Calculated properties

formula & space group & measured & functional & remark & result \\
\hline
Mn2SnSe4 & C2/m & - & r²SCAN & - & max. atomic moment 4.17 μB; J$_s$ 0.00 T; lowest energy among non-FM spin configurations, referenced to FM -122 meV per magnetic atom \\
F$_6$Fe$_2$Mg & C2/m, #12 & - & r2SCAN+U & - & max. atomic moment 3.48 μB; J$_s$ 0.44 T; lowest energy among non-FM spin configurations, referenced to FM -9 meV per magnetic atom \\
RbCuF3 & P4/mbm & - & r2SCAN+rVV10 & - & max. atomic moment 0.72 μB; J$_s$ 0.00 T; lowest energy among non-FM spin configurations, referenced to FM -55 meV per magnetic atom \\
Al$_5$Am$_3$Ga$_4$ & P4/mmm, #123 & - & GGA-PBE & - & max. atomic moment 6.14 μB; J$_s$ 0.00 T; magnitude of the spin polarisation of the Fermi-level density of states 0.0 %; lowest energy among non-FM spin configurations, referenced to FM -109 meV per magnetic atom \\
GdK$_2$O$_3$ & P2/m, #10 & - & r²SCAN & - & max. atomic moment 6.86 μB; J$_s$ 0.00 T; lowest energy among non-FM spin configurations, referenced to FM -4 meV per magnetic atom \\
Ni$_3$O$_8$Ra$_3$ & P$\bar{3}$m1, #164 & - & r2SCAN+U & - & max. atomic moment 1.87 μB; J$_s$ 0.32 T; magnitude of the spin polarisation of the Fermi-level density of states 100 %; lowest energy among non-FM spin configurations, referenced to FM -83.3 meV per magnetic atom \\
B$_3$FeW$_3$ & Cmcm, #63 & - & r²SCAN & - & max. atomic moment 1.58 μB; J$_s$ 0.25 T; magnitude of the spin polarisation of the Fermi-level density of states 18 %; lowest energy among non-FM spin configurations, referenced to FM 12 meV per magnetic atom \\
BaAgF4 & I4/mcm & - & r2SCAN+rVV10 & - & max. atomic moment 0.57 μB; J$_s$ 0.00 T; lowest energy among non-FM spin configurations, referenced to FM -2 meV per magnetic atom \\
F$_{12}$Li$_5$Mn$_3$ & P1, #1 & - & r2SCAN+U & - & max. atomic moment 4.20 μB; J$_s$ 0.00 T; lowest energy among non-FM spin configurations, referenced to FM -6 meV per magnetic atom \\
Ti2IBr3 & Pmn21 & - & r2SCAN+rVV10 & - & max. atomic moment 1.52 μB; J$_s$ 0.00 T; lowest energy among non-FM spin configurations, referenced to FM -24 meV per magnetic atom \\
F$_6$MnSr & Fm$\bar{3}$m, #225 & - & r2SCAN+U & - & max. atomic moment 2.49 μB; J$_s$ 0.00 T; lowest energy among non-FM spin configurations, referenced to FM 0.0 meV per magnetic atom \\
BaFe$_2$O$_6$ & P$\bar{3}$1m, #162 & - & r2SCAN+U & - & max. atomic moment 2.66 μB; J$_s$ 0.00 T; lowest energy among non-FM spin configurations, referenced to FM -104 meV per magnetic atom \\
gadolinium(II) chloride & P2/c, #13 & - & r2SCAN+rVV10 & - & max. atomic moment 7.27 μB; J$_s$ 0.00 T; magnitude of the spin polarisation of the Fermi-level density of states 0.0 %; lowest energy among non-FM spin configurations, referenced to FM -29 meV per magnetic atom \\
KFe2P2 & I4/mmm & - & r2SCAN+rVV10 & - & max. atomic moment 2.41 μB; J$_s$ 0.00 T; magnitude of the spin polarisation of the Fermi-level density of states 0.0 %; lowest energy among non-FM spin configurations, referenced to FM -183 meV per magnetic atom \\
CdCl$_6$PdRb$_2$ & Fm$\bar{3}$m, #225 & - & r2SCAN+rVV10 & - & max. atomic moment 1.11 μB; J$_s$ 0.00 T; lowest energy among non-FM spin configurations, referenced to FM -124.6 meV per magnetic atom \\
ZnMn2O3 & P-4m2 & - & HSE & - & max. atomic moment 4.00 μB; J$_s$ 0.00 T; lowest energy among non-FM spin configurations, referenced to FM -189 meV per magnetic atom \\
lead manganite & P6$_3$mc, #186 & - & r²SCAN & - & max. atomic moment 2.40 μB; J$_s$ 0.00 T; lowest energy among non-FM spin configurations, referenced to FM -129 meV per magnetic atom \\
hexagonal barium cobaltate & - & ordered moment 0.53 μB (hexagonal, chains of face-sharing CoO6 octahedra, for Co, neutron powder diffraction) & r2SCAN+U+rVV10 & the magnetic order is undecided & max. atomic moment 0.96 μB; J$_s$ 0.18 T; lowest energy among non-FM spin configurations, referenced to FM 0.0 meV per magnetic atom \\
Co$_2$FeNiSe$_4$ & I$\bar{4}$2m, #121 & - & r²SCAN & - & max. atomic moment 3.39 μB; J$_s$ 0.14 T; magnitude of the spin polarisation of the Fermi-level density of states 100 %; lowest energy among non-FM spin configurations, referenced to FM -80 meV per magnetic atom \\
Cr2O(PO4) & C2/c & - & r2SCAN+U & - & max. atomic moment 3.05 μB; J$_s$ 0.00 T; lowest energy among non-FM spin configurations, referenced to FM -96 meV per magnetic atom \\
FeMg$_2$O$_6$W & P1, #1 & - & r2SCAN+U & - & max. atomic moment 3.87 μB; J$_s$ 0.00 T; lowest energy among non-FM spin configurations, referenced to FM -106.4 meV per magnetic atom \\
KO$_5$ScV$_3$ & Pm, #6 & - & HSE & - & max. atomic moment 2.18 μB; J$_s$ 0.00 T; lowest energy among non-FM spin configurations, referenced to FM -247 meV per magnetic atom \\
CsFeTe$_3$Zn & Ama2, #40 & - & r2SCAN+rVV10 & - & max. atomic moment 3.28 μB; J$_s$ 0.00 T; lowest energy among non-FM spin configurations, referenced to FM -382 meV per magnetic atom \\
CPU$_2$ & P6$_3$/mmc, #194 & - & r²SCAN & - & max. atomic moment 1.85 μB; J$_s$ 0.00 T; magnitude of the spin polarisation of the Fermi-level density of states 0.0 %; lowest energy among non-FM spin configurations, referenced to FM -39 meV per magnetic atom \\